| formula | space group | case | functional | remark | result | measured |
|---|---|---|---|---|---|---|
| Lu$_{3}$C$_{2}$ | P$\bar{3}$m1, #164 | - | PET-MAD-S 1.6 (machine-learned potential) | - | elastic stiffness c44 42.67 GPa; Poisson's ratio (Hill) 0.238 | - |
| Sr$_{2}$Ra$_{2}$SiGe | P$\bar{4}$m2, #115 | - | PET-MAD-S 1.6 (machine-learned potential) | - | elastic stiffness c44 8.76 GPa; Poisson's ratio (Hill) 0.294; polycrystalline longitudinal elastic wave velocity v$_{l}$ 3.127 km s⁻¹; v$_{t}$ (polycrystal) 1.690 km s⁻¹; Debye temperature (elastic) 162.3 K | - |
| FeCu2Ga3 | P4/mmm | - | PET-OMat-S (machine-learned potential) | - | elastic stiffness c44 53.57 GPa; Poisson's ratio (Hill) 0.364; polycrystalline longitudinal elastic wave velocity v$_{l}$ 4.482 km s⁻¹; v$_{t}$ (polycrystal) 2.072 km s⁻¹; Debye temperature (elastic) 294.4 K | - |
| Au$_{2}$PtCd$_{3}$ | P4/mmm, #123 | - | PET-OMAD-S (machine-learned potential) | - | elastic stiffness c44 41.18 GPa; Poisson's ratio (Hill) 0.392; polycrystalline longitudinal elastic wave velocity v$_{l}$ 3.321 km s⁻¹; v$_{t}$ (polycrystal) 1.398 km s⁻¹; Debye temperature (elastic) 180.7 K | - |
| FeIr3 | Pm-3m | - | r²SCAN | not the ground state; doubtful | elastic stiffness c44 290.5 GPa; Poisson's ratio (Hill) 0.224; polycrystalline longitudinal elastic wave velocity v$_{l}$ 5.878 km s⁻¹; v$_{t}$ (polycrystal) 3.506 km s⁻¹; Debye temperature (elastic) 488.2 K | - |
| Ta$_{2}$WSi$_{2}$C$_{5}$ | R3m, #160 | - | PET-OMAD-S (machine-learned potential) | - | elastic stiffness c44 44.18 GPa; Poisson's ratio (Hill) 0.345; polycrystalline longitudinal elastic wave velocity v$_{l}$ 5.937 km s⁻¹; v$_{t}$ (polycrystal) 2.884 km s⁻¹; Debye temperature (elastic) 418.2 K | - |
| Bi$_{2}$S$_{3}$ | R$\bar{3}$c, #167 | - | MACE-MPA-0 (machine-learned potential) | - | elastic stiffness c44 15.24 GPa; Poisson's ratio (Hill) 0.397; polycrystalline longitudinal elastic wave velocity v$_{l}$ 2.832 km s⁻¹; v$_{t}$ (polycrystal) 1.169 km s⁻¹; Debye temperature (elastic) 129.2 K | Bi2S3 (Pnma): longitudinal speed of sound 2.864 km/s, transverse speed of sound 1.6 km/s |
| V3Mo4 | I4/mmm | - | PET-OMAD-S (machine-learned potential) | - | elastic stiffness c44 42.38 GPa; Poisson's ratio (Hill) 0.371; polycrystalline longitudinal elastic wave velocity v$_{l}$ 5.836 km s⁻¹; v$_{t}$ (polycrystal) 2.642 km s⁻¹; Debye temperature (elastic) 366.2 K | - |
| AlIn$_{2}$YAs$_{4}$ | I4/mmm, #139 | - | PET-MAD-S 1.6 (machine-learned potential) | - | elastic stiffness c44 22.37 GPa; Poisson's ratio (Hill) 0.314; polycrystalline longitudinal elastic wave velocity v$_{l}$ 4.462 km s⁻¹; v$_{t}$ (polycrystal) 2.324 km s⁻¹; Debye temperature (elastic) 273.7 K | - |
| RuCo$_{3}$Y$_{2}$Ge$_{4}$ | P$\bar{4}$m2, #115 | - | PET-OMat-S (machine-learned potential) | - | elastic stiffness c44 68.57 GPa; Poisson's ratio (Hill) 0.289; polycrystalline longitudinal elastic wave velocity v$_{l}$ 5.218 km s⁻¹; v$_{t}$ (polycrystal) 2.842 km s⁻¹; Debye temperature (elastic) 370.9 K | - |
| TcRb$_{2}$CsO$_{4}$ | I$\bar{4}$, #82 | - | PET-OMat-S (machine-learned potential) | - | elastic stiffness c44 7.24 GPa; Poisson's ratio (Hill) 0.364; polycrystalline longitudinal elastic wave velocity v$_{l}$ 3.039 km s⁻¹; v$_{t}$ (polycrystal) 1.404 km s⁻¹; Debye temperature (elastic) 163.7 K | - |
| Pd$_{5}$ScAs | P4/mmm, #123 | - | MACE-MPA-0 (machine-learned potential) | - | elastic stiffness c44 57.76 GPa; Poisson's ratio (Hill) 0.327; polycrystalline longitudinal elastic wave velocity v$_{l}$ 4.722 km s⁻¹; v$_{t}$ (polycrystal) 2.395 km s⁻¹; Debye temperature (elastic) 314.3 K | - |
| MgCu2HfSe4 | I-4 | - | PET-OMAD-S (machine-learned potential) | - | elastic stiffness c44 17.39 GPa; Poisson's ratio (Hill) 0.397; polycrystalline longitudinal elastic wave velocity v$_{l}$ 3.744 km s⁻¹; v$_{t}$ (polycrystal) 1.548 km s⁻¹; Debye temperature (elastic) 182.6 K | - |
| FeInZn$_{3}$O$_{6}$ | R3m, #160 | - | PET-OMat-S (machine-learned potential) | - | elastic stiffness c44 46.84 GPa; Poisson's ratio (Hill) 0.340; polycrystalline longitudinal elastic wave velocity v$_{l}$ 6.058 km s⁻¹; v$_{t}$ (polycrystal) 2.982 km s⁻¹; Debye temperature (elastic) 430.2 K | - |
| MnCrV$_{2}$ | Fm$\bar{3}$m, #225 | - | r²SCAN | - | elastic stiffness c44 75.18 GPa; Poisson's ratio (Hill) 0.314; polycrystalline longitudinal elastic wave velocity v$_{l}$ 7.298 km s⁻¹; v$_{t}$ (polycrystal) 3.800 km s⁻¹; Debye temperature (elastic) 554.8 K | - |
| NiPd$_{2}$Mn$_{2}$Co$_{3}$ | P$\bar{4}$m2, #115 | - | MACE-MPA-0 (machine-learned potential) | - | elastic stiffness c44 91.78 GPa; Poisson's ratio (Hill) 0.293; polycrystalline longitudinal elastic wave velocity v$_{l}$ 5.117 km s⁻¹; v$_{t}$ (polycrystal) 2.771 km s⁻¹; Debye temperature (elastic) 393.4 K | - |
| PdAgZnAl | F-43m | on the lattice of PdAgZnIn | GGA-PBEsol | - | elastic stiffness c44 45.05 GPa; Poisson's ratio (Hill) 0.369 | - |
| CeBr3 | P63/m | - | MACE-MPA-0 (machine-learned potential) | - | elastic stiffness c44 22.99 GPa; Poisson's ratio (Hill) 0.248; polycrystalline longitudinal elastic wave velocity v$_{l}$ 2.810 km s⁻¹; v$_{t}$ (polycrystal) 1.625 km s⁻¹; Debye temperature (elastic) 169.9 K | - |
| CuRhSc$_{2}$ | Fm$\bar{3}$m, #225 | - | vdW-DF3-opt1 | - | elastic stiffness c44 51.53 GPa; Poisson's ratio (Hill) 0.342; polycrystalline longitudinal elastic wave velocity v$_{l}$ 5.317 km s⁻¹; v$_{t}$ (polycrystal) 2.603 km s⁻¹; Debye temperature (elastic) 342.8 K | - |
| AlPd$_{2}$Nb | P4/mmm, #123 | - | PET-OMat-S (machine-learned potential) | - | elastic stiffness c44 101.5 GPa; Poisson's ratio (Hill) 0.306; polycrystalline longitudinal elastic wave velocity v$_{l}$ 5.464 km s⁻¹; v$_{t}$ (polycrystal) 2.887 km s⁻¹; Debye temperature (elastic) 386.0 K | - |
| PbGeTe$_{6}$ | P4/mmm, #123 | - | MACE-MPA-0 (machine-learned potential) | - | elastic stiffness c44 7.94 GPa; Poisson's ratio (Hill) 0.320; polycrystalline longitudinal elastic wave velocity v$_{l}$ 3.068 km s⁻¹; v$_{t}$ (polycrystal) 1.578 km s⁻¹; Debye temperature (elastic) 165.5 K | - |
| Al$_{4}$NiRhRu$_{2}$ | P4mm, #99 | - | r²SCAN | - | elastic stiffness c44 120.8 GPa; Poisson's ratio (Hill) 0.260; polycrystalline longitudinal elastic wave velocity v$_{l}$ 6.899 km s⁻¹; v$_{t}$ (polycrystal) 3.929 km s⁻¹; Debye temperature (elastic) 554.3 K | - |
| PbS$_{2}$ | P4$_{2}$/nmc, #137 | - | r2SCAN+D3(BJ) | doubtful: it relaxed to a cell whose proportions differ from the given one's by over 8% | elastic stiffness c44 11.79 GPa; Poisson's ratio (Hill) 0.336 | - |
| CoFe$_{7}$ | I4/mmm, #139 | - | EAM (force field) | - | elastic stiffness c44 120.3 GPa; Poisson's ratio (Hill) 0.306; polycrystalline longitudinal elastic wave velocity v$_{l}$ 5.900 km s⁻¹; v$_{t}$ (polycrystal) 3.122 km s⁻¹; Debye temperature (elastic) 458.3 K | - |